Computed values

According to MACE-MPA-0 (machine-learned potential), La3Sn (Pm-3m) has a mean atomic volume of 32.1 Å³/atom. Experimentally, La3Sn (Pm-3m) has a volume of 33.65 Å³/atom (diffraction).
According to r²SCAN, CGe5 (I-4m2) has a mean atomic volume of 18.9 Å³/atom.
According to SevenNet-l3i5 (machine-learned potential), ordered Hf0.5Zr0.5GeO4 (I-4m2) (biaxially strained by -3% in the (001) plane) has a mean atomic volume of 11.5 Å³/atom.
At the PBEsol level, AlN6Sc4Y (P4mm) shows a mean atomic volume of 11.4 Å³/atom.
At the PBEsol level, ordered Sn0.5Si0.5O2 (C2) (uniaxial strain ∥ [010]: +0.8%) shows a mean atomic volume of 18.2 Å³/atom.
According to PET-OMat-S (machine-learned potential), BrMn2P (Cm) (remark: doubtful: it relaxed to a cell whose proportions differ from the given one's by over 8%) has a mean atomic volume of 17.9 Å³/atom.
According to LDA, CaI2 (P63mc) has a mean atomic volume of 37.2 Å³/atom.
According to PBEsol, LiNbO3-type GeO3Zn has a mean atomic volume of 9.6 Å³/atom.